Calculations on LiAuO [Fddd] with optB88-vdW (remark: doubtful: it relaxed to a cell whose proportions differ from the given one's by over 8%) yield a calculated lowest direct band-gap energy E_dir of 0.612 eV.
With HSE06@PBE, we obtain for MgZn3O4 [P3m1] (+1.5% biaxial strain in the (0001) plane) a calculated lowest direct band-gap energy E_dir of 2.803 eV. As measured, Mg0.25Zn0.75O (alloy, wurtzite, P63mc) has a band gap of 3.8 eV (film, 300 K, optical absorption).